Task: estimate the HSE06, with r2SCAN's spin-orbit correction result for chalcopyrite Ga0.5Al0.5N (wavelength: 193, thickness: 2000, diameter: 80, bias: 5, gap: HSE06, bands: semilocal).
Answer: theoretical bandgap of the photodiode absorber 4.23 eV

Q: What does DFT (r2SCAN) give for Ag5Te4 (Pmm2, orthorhombic)?
A: The √⟨v_F²⟩ is 4.87 10⁵ m/s, the intraband plasma frequency for a-axis polarisation is 3.78 eV, the b-axis plasma energy ħω_p is 3.93 eV and the c-axis plasma energy ħω_p is 2.72 eV.

Q: What does DFT (r2SCAN) give for Zr2S (P63/mmc)?
A: The crystallographic density Dx is 5.91 g/cm³, the E_compound − E_competing phases is 93 meV per atom, the energy of cohesion is 5.92 eV/atom and the density of states at the Fermi level is 0.81 per eV per atom.

Q: What does Meep, on r2SCAN give for NbNi2Zn (Pmmn)?
A: The extinction ratio of the wire grid at 365 nm is 39.6 dB and the 365 nm transmittance as a wire-grid polarizer is 65 %.

Q: What does r2SCAN+rVV10 give for As2S3 (Ia-3)?
A: The volume per atom is 24.3 Å^3/atom.
Experiment gives As2S3 (P21/c) a volume of 23.38 Å³/atom (diffraction).

Task: estimate the r2SCAN+U with the gap of HSE06, with independent particles result for FeTi3Nb2O12 (Cmmm, orthorhombic) (gap: HSE06, wavelength: 276, period: 111, width: 33, height: 167).
Answer: n_film(276 nm) 2.89 and extinction coefficient κ of the film at a wavelength of 276 nm 1.36

Q: What does r2SCAN+D4 give for ZrTa2 (P-3m1)?
A: The volume per atom is 19.4 Å^3/atom.

Q: What does DFT (r2SCAN) give for Cs2SrGeO4 (P21/c, monoclinic)?
A: The G-modulus is 20 GPa and the Young's modulus of elasticity is 52 GPa.

Task: estimate the DFT (r2SCAN) result for lead magnesium tungstate (Pa-3, cubic).
Answer: magnetization M 0.00 μB per atom

Task: estimate the HSEsol result for LaAl3SiC4 (Cm).
Answer: volume per atom 12.2 Å^3/atom

Task: estimate the DFT (r2SCAN) result for MgZr3Ni8 (R3m, rhombohedral).
Answer: magnetization M 0.00 μB per atom

Task: estimate the DFT (r2SCAN) result for the (101) surface of Ag2AuGe2Si3P6 (I-42m) (remark: may be polar).
Answer: surface formation energy 0.98 J/m^2

Task: estimate the a fit to the RPA's screening (on r2SCAN's bands) result for Cs8Zn3BeTi4O16 (C2, monoclinic).
Answer: screening parameter 1.31 Å⁻¹

Task: estimate the DFT (r2SCAN) result for Mn2TiO6 (P1, triclinic).
Answer: volume per atom 10.1 Å^3/atom

Task: estimate the DFT (r2SCAN) result for NaMgGeTe3 (P-31m, trigonal).
Answer: crystallographic density Dx 4.55 g/cm³, E_compound − E_competing phases -17 meV per atom and energy of cohesion 2.97 eV/atom

Q: What does hybrid DFT (HSE06) give for Gd3O3N (I4132, cubic)?
A: The theoretical VBM–CBM gap is 3.05 eV.

Task: estimate the DFT (r2SCAN) result for Ba7Ir6O19 (C2/m, monoclinic).
Answer: volume per atom 14.5 Å^3/atom
Measurements on it find a volume of 14.58 Å³/atom (diffraction).

Task: estimate the Boltzmann equation in PET-MAD, on a structure that the potential relaxed and DFT didn't result for BeSi2O5 (P2/c, monoclinic) (temperature: 600).
Answer: mean phonon thermal conductivity κph at 600 K from the Peierls-Boltzmann equation with a learned interatomic potential 3.38 W m⁻¹ K⁻¹, κL along the highest-κL direction (BTE, MLIP, 600 K) 3.84 W m⁻¹ K⁻¹, smallest principal value of the MLIP-based BTE lattice thermal conductivity tensor at 600 K 2.89 W m⁻¹ K⁻¹, max/min LTC anisotropy at 600 K (MLIP-BTE) 1.33, isotropic average of κl at 600 K in the absence of isotopic disorder (MLFF-based Boltzmann transport calculation) 3.39 W m⁻¹ K⁻¹ and average phonon linewidth-to-frequency ratio at 600 K from the Boltzmann transport equation with a machine-learned interatomic potential 5.15 %

Q: What does r2SCAN+U give for CaCrP2O7 (P21/c)?
A: The crystallographic density Dx is 3.20 g/cm³ and the E_compound − E_competing phases is 53 meV per atom.

Task: estimate the DFT (r2SCAN) result for Fe2Co7Al2B8 (Immm, orthorhombic).
Answer: magnetization M 0.00 μB per atom

Task: estimate the DFT (r2SCAN) result for strontium zinc oxide (P3m1, trigonal).
Answer: crystallographic density Dx 5.16 g/cm³, E_compound − E_competing phases 182 meV per atom and energy of cohesion 4.38 eV/atom

Task: estimate the vdW-DF3-opt2 result for silicon ditelluride (P63/mmc, hexagonal).
Answer: crystallographic density Dx 5.98 g/cm³, E_compound − E_competing phases 235 meV per atom and density of states at the Fermi level 0.57 per eV per atom
Experiment gives SiTe2 (CdI2 type, P-3m1) a density of 4.39 g/cm³ (pycnometry).

Q: What does DFT (r2SCAN) give for Al5BO5 (P3)?
A: The crystallographic density Dx is 2.77 g/cm³, the E_compound − E_competing phases is 183 meV per atom and the energy of cohesion is 5.82 eV/atom.

Q: What does r2SCAN+rVV10 give for a (2-1-12) slab of TlGe2Te3 (P-31m, trigonal)?
A: The surface formation energy is 0.33 J/m^2.

Task: estimate the a calculation of effective masses (r2SCAN on HSE06's structure, without spin-orbit coupling) result for MgMo2O7 (P21/c).
Answer: energy of the lowest opposite-spin conduction state above the conduction band minimum 0.00 eV, CB to CB+1 separation ΔE at the CBM k-point 0.08 eV, minimum splitting between the top two valence bands near the VBM 0.00 eV, lowest hole effective mass in any crystal direction 7.30 m_e, energy separation between the VBM and the opposite-spin valence band edge 0.00 eV and energy separation between the highest and second-highest valence bands at the VBM k-point 0.05 eV

Task: estimate the strained cells' stresses (r2SCAN) result for ordered NaIn0.5Al0.5Sn2 (P21, monoclinic) (temperature: 900, bands: hse06, carriers: electrons, doping: 19).
Answer: AMSET input longitudinal modulus 69 GPa

Q: What does Boltzmann equation in PET-OMat, on a structure that the potential relaxed and DFT didn't give for PbCuGe2O6 (Pbca) (temperature: 300)?
A: The relative coherence contribution to the lattice thermal conductivity at room temperature (BTE, machine-learned potential) is 48.65 %, the Γ_4ph/Γ_total of heat-carrying modes (300 K, BTE, ML potential) is 11.4 %, the MLIP-BTE mean free path Λ50 at 50% thermal conductivity accumulation at room temperature is 3.2 nm, the κ_lat (a axis, 300 K, MLIP-BTE) is 0.71 W m⁻¹ K⁻¹, the b-axis lattice thermal conductivity at room temperature (machine-learned interatomic potential, phonon BTE) is 0.99 W m⁻¹ K⁻¹ and the MLIP-based BTE lattice thermal conductivity along c at room temperature is 1.40 W m⁻¹ K⁻¹.

Q: What does r2SCAN+U give for ordered Lu2Hf0.5Ti1.5O7 (R-3m, rhombohedral)?
A: The G-modulus is 109 GPa and the Young's modulus of elasticity is 276 GPa.

Task: estimate the Boltzmann equation in PET-MAD, on a structure that the potential relaxed and DFT didn't result for Sn13Te10S3 (R3) (temperature: 300).
Answer: mean phonon thermal conductivity κph at room temperature from the Peierls-Boltzmann equation with a learned interatomic potential 0.90 W m⁻¹ K⁻¹, κL along the highest-κL direction (BTE, MLIP, 300 K) 0.99 W m⁻¹ K⁻¹, smallest principal value of the MLIP-based BTE lattice thermal conductivity tensor at room temperature 0.71 W m⁻¹ K⁻¹, max/min LTC anisotropy at room temperature (MLIP-BTE) 1.39, isotropic average of κl at room temperature in the absence of isotopic disorder (MLFF-based Boltzmann transport calculation) 0.90 W m⁻¹ K⁻¹ and average phonon linewidth-to-frequency ratio at room temperature from the Boltzmann transport equation with a machine-learned interatomic potential 4.83 %

Q: What does DFT (r2SCAN) give for LiAlGeSi6As2 (P3m1, trigonal)?
A: The K0 is 63 GPa.

Task: estimate the r2SCAN+rVV10 result for Ga3Al6Sb5As4 (C2).
Answer: volume per atom 25.9 Å^3/atom

Q: What does r2SCAN+rVV10 give for thallium antimony telluride (R-3m, rhombohedral)?
A: The volume per atom is 33.4 Å^3/atom.
Measurements on TlSbTe2 (R-3m) find a volume of 32.93 Å³/atom (diffraction).